orthorhombic La$_4$Y$_4$Sn$_3$GeO$_2$ [Amm2] by r²SCAN => volume 26.4 Å³/atom
monoclinic Zn$_5$SSe$_2$Te$_2$ [Cm], (010) facet, 4.1 Å slab by HSE => electron affinity 2.84 eV
tetragonal Al$_5$P$_4$Sb [I$\bar{4}$], neutral Al-on-Sb antisite, supercell size: 40 atoms by rMS-RPBEl => net spin moment of the cell 1.997 μB, largest spin moment on one atom 0.165 μB
tetragonal Rb$_2$TeO$_2$F$_4$ [I4/m], Ba incorporated on the Rb sublattice, substituted fraction x = 1/8 by GAM => substitution energy -1.41 eV
rhombohedral MnO [R$\bar{3}$m], biaxially strained by -3.6% in the (0001) plane by HSE => theoretical widest gap near the Fermi level 3.292 eV, theoretical gap between filled and empty levels 3.292 eV, largest spin moment on one atom 4.497 μB [measured: unstrained MnO (Fm-3m): band gap = 4.1 eV (powder, O K-edge x-ray emission and absorption); unstrained MnO (NaCl type, rhombohedrally distorted, R-3m): ordered moment = 4.7 μB (for Mn)]
tetragonal Hf$_4$TiZn$_5$ [P4/mmm] by HISS+SOC => theoretical band gap 0.00 eV
BiInSb2Se6 [Cm], sheet, 1 layer by r²SCAN+D3(BJ) => formation energy -0.35 eV/atom
tetragonal AuGaSe$_2$ [P4$_2$/m], (101) facet, 4.4 Å slab by HSE => ionization potential 6.14 eV
triclinic Cs$_2$Ti$_2$TeSe$_3$ [P1] by r²SCAN => formation energy -1.39 eV/atom
cubic Nb$_6$FeRh [Pm$\bar{3}$], neutral Fe-on-Rh antisite, supercell size: 32 atoms by r²SCAN => mean outward shift of the defect site's first shell of neighbours -0.033 Å, largest shift of a host atom 0.034 Å
PdAu2 [R-3m] by GGA-PBEsol => volume 16.2 Å³/atom
monoclinic BaP$_3$ [C2/m], Sb incorporated on the P sublattice (3-fold site), substituted fraction x = 1/24 by r²SCAN+rVV10 => substitution energy 0.75 eV
tetragonal Ti$_2$Ag [I4/mmm], Pd incorporated on the Ag sublattice, substituted fraction x = 1/9 by optPBE-vdW => substitution energy -1.06 eV
orthorhombic LaZnAl [Pnma], neutral Al-site vacancy, vs. pure elements, 24 atoms/cell by r²SCAN => formation energy 1.83 eV
orthorhombic Ir$_2$NiCu$_2$Al$_5$ [Amm2] by HISS => theoretical band gap 0.00 eV
tetragonal NbAu$_4$ [I4/m] by r²SCAN => density of states within about 0.2 eV of the Fermi level 0.837 states/eV per atom
monoclinic IrN$_2$ [P2$_1$/c], As incorporated on the N sublattice (site 1 of 2), substituted fraction x = 1/32 by GGA-PBEsol (remark: doubtful: the cell isn't fully relaxed) => theoretical widest gap near the Fermi level 0.279 eV, theoretical gap between filled and empty levels 0.279 eV
trigonal RhPCl$_2$ [P3m1], 2D form, number of layers: 1 by r²SCAN+D3(BJ) (remark: doubtful) => ionization potential 7.40 eV
orthorhombic Mg$_5$Rh$_2$Pt [Pbam], Co incorporated on the Pt sublattice, substituted fraction x = 1/4 by HSE => substitution energy 3.03 eV
La2SbSe [R-3m], (11-20) surface, 6.6 Å film by HSE (remark: doubtful: it includes the strain energy of another functional's geometry) => surface energy 0.94 J/m2
SrH4O2Cl2 [C2/c], Se substituting for Cl, 1 in 8 by r²SCAN+D3(BJ) => lattice constant a 11.95 Å, lattice constant b 6.460 Å, lattice constant c 6.555 Å, mean distance from the doped site to its 2 nearest neighbours 2.241 Å, change in volume per atom 2.358 %
orthorhombic K$_2$PtAs$_2$ [Cmcm], (100) facet, 12.6 Å slab by HISS => electron affinity 2.01 eV
rhombohedral Pt$_6$S$_7$O [R32] by GGA-PBEsol => formation energy -0.17 eV/atom
YSiTe3 [P-31m], sheet, 1 layer by HISS => electron affinity 4.55 eV
Sn4Ge2STe5 [P3m1], neutral Sn vacancy (site 1 of 4), 36-atom cell, from the pure elements by PET-OMat-S (machine-learned potential) => formation energy 0.15 eV
V5Ru2 [C2/m], (001) surface, 13.1 Å film by BLYP (remark: doubtful: it includes the strain energy of another functional's geometry) => surface energy 2.41 J/m2
monoclinic MgZn$_3$C$_4$N$_8$ [C2] by r²SCAN => volume 13.2 Å³/atom
orthorhombic HfPt$_3$Pd$_4$ [Immm], (010) facet, 8.0 Å slab by GGA-PBEsol => density of states within about 0.2 eV of the Fermi level 0.939 states/eV per atom
rhombohedral Pb$_2$CdSnSe$_4$ [R3m], (11$\bar{2}$0) facet, 6.3 Å slab by LDA => electron affinity 4.73 eV
hexagonal Pt$_2$Sn$_3$ [P6$_3$/mmc], Ge incorporated on the Pt sublattice, 6.25% Ge-doped by r²SCAN => lattice constant a 4.403 Å, lattice constant c 13.01 Å, mean distance from the doped site to its 8 nearest neighbours 2.889 Å, change in volume per atom 1.159 %
MnGa2O4 [C2/m], (110) surface, 8.6 Å film by GGA-PBEsol (remark: not the ground state) => surface energy 0.94 J/m2
BaRu2BP [I4mm], neutral B vacancy, 25-atom cell, from the pure elements by GGA-PBEsol => formation energy 3.08 eV